DFT results

compound & symmetry & case & theory & volume per atom [Å^3/atom] & expt. \\
\hline
6H-SiC & P6$_{3}$mc & initially P63mc & r2SCAN meta-GGA & 10.3 & volume 10.36 Å³/atom (6-layer polytype, diffraction) \\
Al4PSb3 & Pmm2 & - & GGA-PBEsol & 26.7 & - \\
Ta8CN7 & Pm & +1.5% uniaxial strain along [100] & r2SCAN meta-GGA & 13.1 & - \\
Co4 Cr1 O8 Si1 & C2 & - & PBE+U & 10.3 & - \\